TiGeO₄ (No. 65) (+0.5% (010) biaxial strain) was studied in PBEsol, where its lowest optical phonon at the zone centre (negative if imaginary) equals 81.34 cm⁻¹. Within PBE, LaCoIn₃Ga (No. 63) is found to have a magnetic moment of 0.00 μB/atom. Zn4GeSiO8 (I-4) was studied in rigid-ion Morse (force field) (remark: without LO-TO splitting), where its highest zone-center phonon equals 897 cm-1. When CdSe (wurtzite, P63mc) is measured, the bulk modulus is 53 GPa. zinc-blende CdSe (No. 216) was studied in r²SCAN, where its bulk modulus equals 52 GPa.